Calculations on Ba$_2$RuTiO$_6$ (No. 123) with r2SCAN (remark: doubtful) yield a V/N of 12.8 A^3/atom.

With PBE, we obtain for Ge$_2$Mg$_2$SeTe$_3$ (No. 123) a V/N of 25.7 A^3/atom.

Calculations on TaNbSe$_5$ (No. 107) with PBE yield a V/N of 40.3 A^3/atom.

With PBEsol, we obtain for Zn4S3O (Cm) (-1.2% biaxial strain in the (010) plane) a V/N of 17.0 A^3/atom.

Calculations on HfGeO$_4$ (No. 113) with PBE yield a V/N of 11.2 A^3/atom. Experimentally, HfGeO4 (I41/a) has a volume of 10.34 Å³/atom (diffraction).

Calculations on CdSnO$_3$ (No. 12) ((001)-plane biaxial strain: -2.4%) with PBEsol yield a V/N of 13.8 A^3/atom.

Calculations on Y$_3$Sc$_4$N$_7$ (No. 166) (R-3m ordering, 29% unlike pairs) with PBEsol yield a V/N of 12.5 A^3/atom.

Calculations on ordered ZnS$_{0.75}$Se$_{0.25}$ (No. 156) with PBEsol yield a V/N of 20.0 A^3/atom.

Calculations on Fe2PtNi (Pmmm) with SevenNet-0 (machine-learned potential) yield a V/N of 12.3 A^3/atom.

Calculations on Ga$_6$P$_5$As (No. 115) (under uniaxial strain of +1% in the [100] direction) with GFN1-xTB (tight binding) yield a V/N of 22.8 A^3/atom.

Calculations on InGa4N5 (I-4) with r2SCAN yield a V/N of 12.4 A^3/atom.

Calculations on Co$_6$PtNi (No. 123) with EAM (force field) yield a V/N of 11.5 A^3/atom.

Calculations on Pt$_2$IrNiGe$_4$ (No. 6) (at p = 1.5 GPa) with PET-OMat-S (machine-learned potential) yield a V/N of 15.7 A^3/atom.

Calculations on CoFe (No. 74) with MEAM (force field) (remark: doubtful: it relaxed to a cell whose proportions differ from the given one's by over 8%) yield a V/N of 11.6 A^3/atom. Experimentally, CoFe (Pm-3m) has a volume of 11.66 Å³/atom (diffraction).

With r2SCAN, we obtain for AgCd (No. 227) a V/N of 18.9 A^3/atom. Experiment gives AgCd (Pm-3m) a volume of 18.46 Å³/atom (diffraction).

Calculations on InAlB$_2$N$_4$ (No. 6) with PBE yield a V/N of 10.5 A^3/atom.